1. tetragonal SiSe2 (silicon(IV) selenide) (I-42d): OFR2 volume 25.6 Å3/atom [expt.: SiSe2 (Ibam): volume = 28.28 Å³/atom (diffraction)]
2. CaCu2Se2 (P-3m1): HSE06 conduction-band effective mass 0.16 m₀
3. monoclinic K2ScInO4 (P2/m): r²SCAN formation energy from the elements -2.40 eV atom⁻¹
4. CoSb2-type iridium dinitride, (010)-plane biaxial strain: -2.4%: optB88-vdW computed energy gap 0.65 eV
5. cubic PdZn2 (Fm-3m): r2SCAN+SOC volume 16.9 Å3/atom
6. B3 beryllium monosulfide, (111)-plane biaxial strain: -2%: GAM computed minimum direct energy gap 5.588 eV
7. tetragonal Mn2Fe4Al3In3 (I4/mmm): r2SCAN+rVV10 formation energy from the elements 0.03 eV atom⁻¹
8. RuCuAl (P-3m1): WC DOS within ~0.2 eV of EF 0.606 states/eV per atom
9. monoclinic In2Ga2AsP2Sb (P2), (100)-plane biaxial strain: +2%: r²SCAN E_strained − E_unstrained 6.096 meV atom⁻¹, average in-plane stress (σxx + σyy)/2 (tensile > 0) 1.860 GPa
10. rhombohedral Pb2TeBr2 (R-3m), constrained to the Pb2TeI2 lattice: DD-RSH-CAM computed energy gap 2.68 eV
11. hexagonal Ni2Ge (dinickel germanide) (P6_3/mmc), (0001)-plane biaxial strain: -1%: r²SCAN lattice constant a 3.940 Å, cell parameter along the c axis 5.069 Å, density ρ 9.261 g/cm^3, average nearest-neighbor distance ⟨dNN⟩ 2.361 Å, minimum distance from Ge to its nearest neighbors 2.275 Å, distance from Ge to its farthest first-shell neighbor 2.604 Å [expt.: unstrained Ni2Ge (NiAs type, P63/mmc): a = 3.95, c = 5.04 Å (composition may deviate from nominal)]
12. Cd2Ga2O5 (R3m), on the lattice of Cd2In2O5: PBEsol (remark: without LO-TO splitting) highest phonon wavenumber at q = 0 (without LO–TO splitting) 488 cm⁻¹
13. Pt3Au2 (P-3m1), +2% biaxial strain in the (11-20) plane: r²SCAN DOS within ~0.2 eV of EF 0.855 states/eV per atom, E_strained − E_unstrained 11.05 meV atom⁻¹, average in-plane stress (σxx + σyy)/2 (tensile > 0) 5.681 GPa
14. wurtzite magnesium telluride: r²SCAN κl,avg (300 K) 16.53 W/m-K, κL perpendicular to c at 300 K 15.70 W/m-K, lattice thermal conductivity in the c direction at 300 K 18.18 W/m-K, lattice thermal conductivity (κxx + κyy + κzz)/3 at 300 K with one isotope per element 17.50 W/m-K
15. tetragonal Rb5NaS2Te (P4/mmm): HSE06 highest Γ-point phonon frequency of the simulation cell 322.8 cm⁻¹
16. rhombohedral ScInS2 (R3m): TM computed energy gap 0.18 eV